We ran PBEsol on cadmium sulphide in R3m, #160 (remark: without LO-TO splitting) and found that its highest phonon wavenumber at q = 0 (without LO–TO splitting) is 294 cm⁻¹. In experiments on CdS (F-43m), the highest zone-centre phonon is 246 cm⁻¹ (film, 4.1 nm, 100 K, in situ resonant Raman).
When lead(IV) sulfide in Pnnm, #58 (at the lattice parameters of PbSe₂) is calculated with TASK, the calculated band gap is 1.7 eV.